Computed values

Formula & Symmetry & Case & expt. & Functional & Remark & Calculated smallest valence-to-conduction band gap at the same k-point [eV] \\
\hline
In$_{2}$CN$_{2}$O$_{2}$ & P6$_{3}$/mmc & - & - & HSE06 & - & 3.418 \\
Cu2CdGeSe2Te2 & C2 & -2.4% biaxial strain in the (010) plane, other dimensions held & - & mBJ & - & 0.656 \\
CsCoC$_{4}$O$_{4}$ & I$\bar{4}$ & - & - & LAK & - & 4.224 \\
Pb$_{6}$CdS$_{7}$ & I4/mmm & under biaxial strain of +1% in the (001) plane, other dimensions fixed & - & GGA-PBEsol & - & 0.514 \\
ordered Rb$_{2}$Te$_{0.5}$S$_{0.5}$Se$_{2}$ & Cm & (100) biaxial strain, ε = +0.8% & - & HSE06 & - & 1.803 \\
PbMgZnSe$_{3}$ & P3m1 & with the lattice vectors of PbCdZnSe$_{3}$ & - & r²SCAN & - & 1.690 \\
AgHgSI & Pmma & (001) biaxial strain, ε = +1.6% & - & DSH & - & 2.812 \\
ordered Si$_{0.5}$Ge$_{0.5}$O$_{2}$ & I$\bar{4}$ & - & - & optB86b-vdW & - & 4.796 \\
Sc$_{3}$InGa$_{2}$N$_{6}$ & Amm2 & - & - & LDA & - & 0.811 \\
C$_{22}$H$_{8}$S$_{6}$ & P$\bar{1}$ & at a pressure of 0.5 GPa & - & HSE06+D3 & - & 1.514 \\
rhombohedral BiAlO$_{3}$ & - & (11$\bar{2}$0) biaxial strain, ε = +1% & - & HSE06 & - & 4.227 \\
Pb$_{4}$SnSe$_{3}$Te$_{2}$ & I4mm & - & - & sX-LDA & - & 0.508 \\
6H-SiC & P63mc & - & SiC (3C, F-43m): smallest direct gap = 6.0 eV (298 K) & DD-RSH-CAM & - & 4.392 \\
C$_{6}$N$_{6}$O$_{3}$ & P2$_{1}$ & at a pressure of 2 GPa & - & HSE06+D3 & - & 4.000 \\
GeH$_{2}$Br$_{2}$ & C2/m & with the lattice vectors of GeH$_{2}$Cl$_{2}$ & - & HSE06 & - & 3.394 \\
LiHg$_{2}$TlTe$_{4}$ & I$\bar{4}$2m & - & - & HSE06 & - & 0.775 \\
C$_{56}$H$_{62}$Sn$_{2}$ & P$\bar{1}$ & - & - & HSE06+D3(BJ) & - & 1.845 \\
CuCoSnSe$_{4}$ & Imma & (001) biaxial strain, ε = +2% & - & HSEsol & - & 0.812 \\
C$_{4}$H$_{4}$N$_{8}$O$_{2}$ & P2$_{1}$/c & at a pressure of 1.5 GPa & - & HSE06+D3(BJ) & - & 3.548 \\
RhSbSe$_{4}$ & C2/m & - & - & r²SCAN+rVV10 & doubtful: the gap is so narrow that the bands may be crossed or inverted & 0.387 \\
trirutile-type MgTa$_{2}$O$_{6}$ & - & under biaxial strain of -4.5% in the (001) plane, other dimensions fixed & unstrained MgTa2O6 (P42/mnm): band gap = 4.28 eV (absorption edge in optical transmission) & r²SCAN & - & 3.772 \\
ordered K$_{0.5}$Na$_{0.5}$CuTe$_{0.5}$Se$_{0.5}$ & P$\bar{3}$m1 & - & - & HSE06 & - & 0.865 \\
Y$_{3}$InS$_{6}$ & Cmc2$_{1}$ & - & - & HSEsol & - & 3.133 \\
ordered CdSn$_{0.5}$Ge$_{0.5}$PAs & C2 & - & - & HSE06 & - & 0.900 \\